DFT results

ZrNbZn2 (space group Amm2) | DFT-r2SCAN | ρ 7.475 g/cc | mean nearest-neighbour distance 2.639 Å | lattice constant a 4.059 Å | b 3.214 Å | lattice parameter c 10.72 Å | mean bond length between the Zn site and its 11 nearest neighbours 2.860 Å
w-InN | DFT-PBE | V/N 16.3 A^3/atom; vs expt.: volume = 15.39 Å³/atom (diffraction)
CuAl$_3$ (space group Pm$\bar{3}$m) | DFT-PBEsol (remark: doubtful) | average electron speed at the Fermi level 12.80 10⁵ m/s
AgBiS2 (space group R-3m), +3.6% uniaxial strain along [11-20], other dimensions held | DFT-PBEsol | energy relative to the unstrained structure 9.069 meV per atom | uniaxial tensile stress (negative in compression) 3.715 GPa
trigonal Se (space group P3$_2$21), (0001) in-plane biaxial strain of -1% | PET-MAD-S 1.6+D3(BJ) (machine-learned potential) (remark: doubtful: it relaxed to a cell whose proportions differ from the given one's by over 8%) | energy relative to the unstrained structure 0.294 meV per atom | mean in-plane stress (negative in compression) -0.178 GPa
CuP$_2$SbSe$_6$ (space group C2) | MACE-MPA-0+D3(BJ) (machine-learned potential) | lowest q = 0 optical phonon frequency ν$_{opt}$ (minus sign if imaginary) -64.01 cm-1
FeSb2 (space group Pnnm) | DFT (LDA) (remark: doubtful) | average DOS within approximately ±0.2 eV of the Fermi level 0.554 states/eV per atom
TiHfCN (space group P4/mmm), (001) in-plane biaxial strain of +2% | DFT-PBE | V/N 11.5 A^3/atom